Computed values

At the PBEsol+D3 level, MgBiAsO4 in Cm shows a hole effective mass (harmonic mean over directions) of 3.174 m0. According to PET-MAD-S 1.6 (machine-learned potential), monoclinic Sn$_3$Pb$_3$C$_4$Ge$_2$ in Cm, no. 8 has a ΔE$_f$ of 0.87 eV atom⁻¹. At the DFT (PBEsol) level, AuGaTe2 in I-42d shows a ΔE$_f$ of -0.18 eV atom⁻¹. According to DFT (PBEsol), orthorhombic La$_2$SSe$_2$ in Immm, no. 71 has an atomic volume of 32.6 Å3/atom. At the HISS level, rhombohedral MgLa$_2$SnO$_6$ (magnesium lanthanum tin oxide) in R$\bar{3}$, no. 148 (remark: without LO-TO splitting) shows a maximum zone-center phonon frequency (no LO-TO splitting) of 723 cm⁻¹. Experiment gives MgLa2SnO6 (P21/c) a highest zone-centre phonon of 668.6 cm⁻¹ (powder, Raman). According to PET-OMat-S (machine-learned potential), monoclinic Cs$_2$PuBrCl$_5$ in Cm, no. 8 has an incompressibility of 9 GPa. At the r2SCAN meta-GGA level, cubic Cu-Sn compound Cu$_2$Sn in Fd$\bar{3}$m, no. 227 shows a calculated band gap of 0.00 eV. At the r2SCAN meta-GGA level, D022 VNi3 in I4/mmm shows an a-axis lattice constant of 3.490 Å, a lattice parameter c of 7.130 Å, a mass density of 8.682 g/cm3 and a mean distance to the closest neighbouring atom of 2.468 Å. In experiments on VNi3 (I4/mmm), a = 3.522, c = 7.184 Å (diffraction).